DFT results

compound	symmetry	system	theory	remark	result	experiment
Ag3In	P-3m1	+2.4% biaxial strain in the (0001) plane	DFT-LDA	-	lowest optical phonon frequency at Γ (imaginary shown as negative) 56.91 1/cm	-
3R-WS2	R3m	-4.5% biaxial strain in the (0001) plane	GW (G₀W₀@PBEsol)	-	theoretical direct band gap 2.526 eV	unstrained WS2 (3R, R3m): smallest direct gap = 2.06 eV (77 K, A exciton transition energy, exciton binding not added)
Mo1 S1 Se1	-	two-dimensional (2D) nanosheet	r²SCAN	-	mean nearest-neighbor separation 2.464 Å; vertical distance between the top and bottom atoms 3.456 Å; lattice parameter a 3.241 Å; unit-cell parameter b 5.637 Å; mean Mo-site bond distance (CN = 6) 2.486 Å	-
Hf1 O4 Sn1	Pmma	-	r²SCAN	-	total (electronic + ionic) dielectric constant 6	-
cubic TaN	-	-	GGA-PBEsol	-	cell volume per atom 10 Å3/atom	TaN (P6/mmm): volume = 11.31 Å³/atom (diffraction)
O6 Pb1 Sr2 Ti1	Fm-3m	-	r²SCAN	-	cell volume per atom 13 Å3/atom	-
inverse Heusler Mn2CoAl	-	biaxial ε_∥ = +0.8%, (001) plane	GGA-PBEsol	doubtful	cell volume per atom 11 Å3/atom	-
Ni5 Pt1	Pmmm	uniaxial strain ε = -3% along [001]	GGA-PBE	-	total magnetic moment per atom 0.6 μB/atom	-